## CdMgO6Sn2 [R3], under an applied pressure of 9 GPa
HSE06@PBE results
theoretical smallest direct gap: 3.527 eV

## AgKO7V3 [Fmmm]
PBE+U results
formation energy: -2.15 eV/atom

## LiNa2CuSe2 [P-6m2], +1% biaxial strain in the (0001) plane
PBEsol0 results
theoretical smallest direct gap: 2.144 eV

## Al4GeO8 [C2/m]
MACE-MPA-0 (machine-learned potential) results
remark: without LO-TO splitting
highest zone-center phonon frequency: 835 cm-1

## NbS2Se2W, two-dimensional crystal, ε_biax = -0.75% in plane
DFT-PBEsol results
remark: doubtful
work function: 5.81 eV

## FeO3Y [Pm-3m]
DFT-PBE results
net magnetic moment: 0.53 μB/atom

## AlAs2Ga4InP4 [Cm], +1% equibiaxial strain in (100)
DFT-r2SCAN results
remark: doubtful
mean electron effective mass: 0.23 m_e

## LaLuRu6Si4 [P6/mmm], -3% equibiaxial strain in (0001)
DFT-r2SCAN results
volume: 15.6 Å³/atom

## TiTa [Cmmm], -1.5% uniaxial strain along [100]
DFT-PBEsol results
volume: 17.0 Å³/atom

## ScAlO3 [Cm], +1.5% biaxial strain in the (100) plane
PET-OMat-S+D3(BJ) (machine-learned potential) results
volume: 11.3 Å³/atom
experiment: unstrained ScAlO3 (Pnma): volume = 9.30 Å³/atom (diffraction)

## MgO6Sn2Te [Fm-3m]
DFT-r2SCAN results
volume: 12.5 Å³/atom

## AsNbS4 [P-6m2], same cell size and shape as SbNbS4
optB88-vdW results
density of states within about 0.2 eV of the Fermi level: 0.829 states/eV per atom

## NbO8Sc2Ta [C2]
DFT-r2SCAN results
remark: doubtful
hole mass (harmonic mean over directions): 4.501 m_e

## LaO6Sc3 [R3]
DFT-PBE results
density: 4.724 g/cm³
mean distance to the nearest neighbour: 2.111 Å
lattice constant a: 5.575 Å
lattice constant c: 14.49 Å
mean distance from the La site to its 6 nearest neighbours: 2.492 Å

## C5Ti8 [R-3m], under an applied pressure of 4 GPa
revPBE results
theoretical band gap: 0.00 eV

## BaHg2P2 [P-3m1]
DFT-PBEsol results
density: 8.020 g/cm³
mean distance to the nearest neighbour: 2.734 Å
lattice constant a: 4.393 Å
lattice constant c: 7.441 Å
mean distance from the Hg site to its 4 nearest neighbours: 2.673 Å

## spinel CoFe2O4 [Fd-3m]
PBE+U results
largest spin moment on one atom: 4.280 μB

## Ca2Au2Pb [P4/mbm], +1% uniaxial strain along [110]
DFT-r2SCAN results
remark: doubtful
energy relative to the unstrained cell: 0.550 meV/atom

## NaO6ScTi2 [I-42m]
DFT-PBE results
formation energy: -2.91 eV/atom

## MoSe8W3 [Imm2], -0.5% equibiaxial strain in (001)
PBE+D3(BJ) results
hole mass (harmonic mean over directions): 0.861 m_e
energy relative to the unstrained cell: 0.500 meV/atom
mean in-plane stress, positive in tension: -0.722 GPa

## Nb4Ni3Zn5 [P63/mmc]
DFT-PBE results
formation energy: -0.14 eV/atom

## CdSe2Zn [P-4m2]
DFT-r2SCAN results
volume: 25.5 Å³/atom

## BeInP [P4/nmm]
DFT-r2SCAN results
density of states within about 0.2 eV of the Fermi level: 0.187 states/eV per atom

## ilmenite-type LiAsO3 [R-3]
PET-OMAD-S (machine-learned potential) results
volume: 9.8 Å³/atom
experiment: volume = 9.48 Å³/atom (diffraction)

## CuGeIn2O6 [P-6m2]
DFT (LDA) results
formation energy: -1.59 eV/atom

## Al2AsP [R3m], -3.6% equibiaxial strain in (11-20)
PBE+D4 results
volume: 20.5 Å³/atom

## Ge2HfO8Zr [Cm]
DFT-r2SCAN results
remark: doubtful
mean electron effective mass: 0.92 m_e

## ClFLi2 [P4/mmm], under uniaxial strain of +3% in the [100] direction
PET-OMAD-S (machine-learned potential) results
lowest optical phonon at the zone centre (negative if imaginary): -254.6 cm⁻¹

## CuH [P63mc], +1% equibiaxial strain in (10-10)
CHGNet 0.3.0 (machine-learned potential) results
remark: without LO-TO splitting
highest zone-center phonon frequency: 1143 cm-1

## PdSn [Pnma], +2% biaxial strain in the (100) plane, other dimensions held
DFT-PBEsol results
remark: doubtful
energy relative to the unstrained cell: 10.66 meV/atom

## SiWO5 [I4mm]
vdW-DF-cx results
remark: doubtful
mean electron effective mass: 1.06 m_e

## AgAl [P63/mmc]
MS2 results
theoretical band gap: 0.00 eV